First-principles data

schafarzikite-type MgO4Sb2 by hybrid DFT (HSE06) => calculated band-gap energy 3.48 eV
Ag7Au2 (space group P-31m, No. 162) by DFT (r2SCAN) => cell volume per atom 17.3 Å^3/atom
AsRbS6 (space group P21/m, No. 11) by r²SCAN+rVV10 => enthalpy of formation -0.36 eV/atom
Li3In3Ga2Nb4O8 (space group P-3), (0001) surface by DFT (r2SCAN) => molecular H2O adsorption energy (DFT, r2SCAN) -0.14 eV
CuGa2O6P (space group C2/c, No. 15) by an optimally tuned hybrid with spin-orbit coupling => calculated band-gap energy 5.15 eV
Bi11O36SbSc12 (space group P1, No. 1) by hybrid DFT (HSE06) => calculated band-gap energy 3.70 eV
AlKN4Ti2 (space group R-3m, No. 166) by hybrid DFT (HSE06) => calculated minimum direct band gap 3.13 eV
HfW7 (space group Im-3m, No. 229) by DFT (r2SCAN) => total magnetic moment per atom 0.00 Bohr magnetons per atom
BCaHN2Sr (space group Pnma, No. 62) by an estimate of Ce³⁺'s light (PBEsol ΔSCF and a learned potential's force constants, scaled to measurement) => estimated Ce³⁺ 5d→4f emission energy 1.92 eV
Ca3SiO5 (space group P4/ncc), (100) surface by G0W0@r²SCAN, with the vacuum from r²SCAN (remark: about 2.0 eV more on a face of like energy) => G₀W₀ ionization energy (IE) of the lowest-energy facet 5.84 eV, G0W0 electron affinity of the most stable surface -0.86 eV
Ge2Ir8PbSi6Sr2Th (space group P4/mmm, No. 123) by DFT (r2SCAN) => cell volume per atom 17.9 Å^3/atom
BrHg2I7Mo3 (space group P-1, No. 2) by r²SCAN+rVV10 => cell volume per atom 34.9 Å^3/atom
CdHfMgS4 (space group Imma, No. 74) by r²SCAN+rVV10 => cell volume per atom 21.9 Å^3/atom
CFe2LuSi (space group Cmcm, No. 63), compare: elements by RPBE => RPBE band gap 0.00 eV
AlPSZn (space group Cc, No. 9) by DFT (r2SCAN) => volumetric mass density 3.23 g/cm3, cohesive energy 3.70 eV/atom
strontium chlorapatite (Sr5(PO4)3Cl) by r²SCAN+U, at the ground state's structure => estimated depth of the Eu²⁺ 5d level below the conduction band minimum 0.91 eV